| Formula | Space group | System | Method | Remark | Result | observed |
|---|---|---|---|---|---|---|
| orthorhombic Ag3Cu3Sn2 | Pmm2 | - | GGA-PBEsol | - | enthalpy of formation 0.02 eV atom⁻¹ | - |
| orthorhombic Pb3CoTa2O9 | Cmm2 | - | PBE+U | - | unit cell dimension a 5.821 Å; b-axis length 17.57 Å; lattice constant c 4.048 Å | - |
| orthorhombic Pb2HfTiO6 | Amm2 | - | GGA-PBE | - | lowest Γ-point phonon frequency excluding acoustic modes (imaginary reported as negative) -36.44 cm^-1; mean electronic dielectric constant ε∞ 6.322; long-wavelength index of refraction (isotropic average) 2.514 | - |
| wurtzite AlN | P63mc | -2% uniaxial strain along [0001] | MEAM (force field) | - | lowest Γ-point phonon frequency excluding acoustic modes (imaginary reported as negative) 211.8 cm^-1 | - |
| rhombohedral MnVO3 | R3c | - | r²SCAN | doubtful: two programs disagree under PBEsol | unit cell dimension a 5.080 Å | - |
| CoAgZn2 | P4/mmm | -1% biaxial strain in the (001) plane | GGA-PBE | doubtful | density of electronic states g(E) within roughly 0.2 eV on either side of the Fermi level 0.568 states/eV per atom | - |
| trigonal ZrTa2C3 | P-3m1 | - | r²SCAN+SOC | - | density of electronic states g(E) within roughly 0.2 eV on either side of the Fermi level 0.274 states/eV per atom | - |
| triclinic Ta2W2Se7Te | P1 | - | rev-vdW-DF2 | doubtful: it includes the strain energy of another functional's geometry | enthalpy of formation -0.60 eV atom⁻¹ | - |
| monoclinic Hf3CN2 | P2/m | under biaxial strain of +3% in the (100) plane | r²SCAN | - | unit cell dimension a 5.492 Å; b-axis length 3.315 Å; lattice constant c 8.122 Å; D_calc 12.93 g/cm3; average nearest-neighbor distance 2.267 Å; minimum first-shell distance around Hf 2.254 Å | - |
| AlBNP | P3m1 | +2% biaxial strain in the (0001) plane, other dimensions held | DFT-LDA | without LO-TO splitting | highest-frequency Γ mode without LO–TO splitting 847 cm^-1 | - |
| rhombohedral RuIr3O8 | R-3 | under biaxial strain of -1.6% in the (0001) plane | MACE-MPA-0 (machine-learned potential) | - | cell volume per atom 10.0 A^3/atom | - |
| trigonal AlB2P3 | P3m1 | +1% axial strain in the [0001] direction | GLLB-SC | - | directional harmonic mean hole mass ⟨1/mh*⟩⁻¹ 0.379 m₀ | - |
| SnPSe3 | P21/c | - | GGA-PBE | - | cell volume per atom 27.2 A^3/atom | volume = 25.25 Å³/atom (diffraction) |
| GeSi3O8 | P-4m2 | at 6 GPa | optB88-vdW | - | calculated minimum direct band gap 4.854 eV | - |
| rhombohedral ordered CdS0.6Se0.4 | R3m | under biaxial strain of -0.5% in the (11-20) plane | PET-MAD-S 1.6 (machine-learned potential) | - | cell volume per atom 26.6 A^3/atom | - |
| tetragonal Sr2TiRuO6 | I4/m | constrained to the Sr2HfRuO6 lattice | vdW-DF | - | density of electronic states g(E) within roughly 0.2 eV on either side of the Fermi level 0.288 states/eV per atom; spin polarisation in the vicinity of the Fermi level -93.88 %; maximum spin magnetic moment on a single atom 1.324 Bohr magnetons | - |